DFT-PBEsol run on TiCrN₂ in P4/mmm, (1+1) SL finished: atomic volume = 8.9 Å³/atom
DFT-PBE run on Pb2SiGeC4 in P3m1, 2 + 2 superlattice finished: atomic volume = 14.9 Å³/atom
DFT-PBEsol run on Fe₆NiPt in P4/mmm, (1+1) SL finished: atomic volume = 11.8 Å³/atom
DFT-PBEsol run on GeC₃ in P4̄m2 finished: atomic volume = 8.7 Å³/atom
MACE-MPA-0+D3(BJ) (machine-learned potential) run on KLaHfSnO6 in P4/mmm, 2 + 2 superlattice finished: atomic volume = 13.7 Å³/atom
DFT-PBEsol run on ordered Sn₀.₂₅Ge₀.₂₅Si₀.₅O₂ in Pm, (1+1) SL finished: atomic volume = 9.2 Å³/atom
r2SCAN+D3(BJ) run on WSiGe in Cmmm, (1+1) SL finished: atomic volume = 14.0 Å³/atom
PET-OMat-S (machine-learned potential) run on ordered Zr₀.₅Ti₀.₅Ge in Pmn2₁ finished: atomic volume = 17.7 Å³/atom
PET-OMat-S (machine-learned potential) run on HfTiGe2Si2 in F222, 1 + 1 superlattice finished: atomic volume = 16.2 Å³/atom
DFT-PBE run on MoGeSi in Cmmm finished: atomic volume = 14.5 Å³/atom
PET-MAD-S 1.6 (machine-learned potential) run on ordered Sn₀.₂₅Si₀.₇₅ in P3m1 finished: atomic volume = 23.6 Å³/atom
DFT (r2SCAN) run on CuNi₂Ge₂ in Pmma finished: atomic volume = 12.9 Å³/atom
DFT-PBE run on ordered Mo₀.₅W₀.₅Ru₂Co in P6̄m2, (2+2) SL finished: atomic volume = 13.7 Å³/atom
PET-OMat-S (machine-learned potential) run on Ti₂CuRuNi₂Al₂ in P4mm, (2+2) SL finished: atomic volume = 13.5 Å³/atom
PET-OMat-S (machine-learned potential) run on ordered Al₀.₂₅In₀.₂₅Ga₀.₅Sb in P222, (1+1) SL finished: atomic volume = 25.2 Å³/atom
rigid-ion Morse (force field) run on ordered Mg₀.₅Zn₀.₅Sn₀.₅Si₀.₅O₃ in R3, (1+1) SL finished: atomic volume = 9.9 Å³/atom
DFT-PBE run on CoNiCu2 in P3m1 finished: atomic volume = 11.4 Å³/atom
PET-OMat-S+D3(BJ) (machine-learned potential) run on ordered LiTa₀.₅Nb₀.₅O₃ in R3, (2+2) SL finished: atomic volume = 10.6 Å³/atom
DFT (r2SCAN) run on NaAgCl2 in P4/nmm, 2 + 2 superlattice finished: atomic volume = 21.5 Å³/atom
SCAN run on AgPb in P4/mmm, (1+1) SL finished: atomic volume = 23.4 Å³/atom
PET-OMat-S (machine-learned potential) run on Ga4P2AsSb in I-4 finished: atomic volume = 23.6 Å³/atom
DFT (LDA) run on KSnSb in P63mc finished: atomic volume = 34.4 Å³/atom [measured: volume 35.89 Å³/atom (diffraction)]
DFT-PBEsol run on MgCdHg4Se6 in C2, 2 + 2 superlattice finished: atomic volume = 24.9 Å³/atom
DFT-PBEsol run on NaLiTeSe in P3m1, 2 + 2 superlattice finished: atomic volume = 25.0 Å³/atom
DFT (r2SCAN) run on ordered GaAs₀.₅P₀.₅ in P4̄m2, (4+4) SL finished: atomic volume = 21.5 Å³/atom
DFT (LDA) run on Hf2Ti2CN in P2, 2 + 2 superlattice finished: atomic volume = 13.9 Å³/atom
DFT-PBEsol run on PdNiTe₂Se₂ in P2/m, (1+1) SL finished: atomic volume = 20.9 Å³/atom
PET-OMat-S+D3(BJ) (machine-learned potential) run on ordered SnTe₀.₂₅Se₀.₂₅S₁.₅ in C2, (1+1) SL (remark: doubtful: it relaxed to a cell whose proportions differ from the given one's by over 8%) finished: atomic volume = 28.3 Å³/atom
GFN1-xTB (tight binding) run on ordered Sn₀.₁₂₅Ge₀.₁₂₅Si₀.₇₅ in P3m1, (1+1) SL finished: atomic volume = 23.3 Å³/atom
PET-OMAD-S (machine-learned potential) run on In₆AsPSb₄ in P3m1, (1+1) SL finished: atomic volume = 31.9 Å³/atom
PET-OMat-S (machine-learned potential) run on Cu₂TlInSe₄ in I4̄ finished: atomic volume = 26.0 Å³/atom
TPSS run on HfZrCo4 in F-43m, 1 + 1 superlattice finished: atomic volume = 13.2 Å³/atom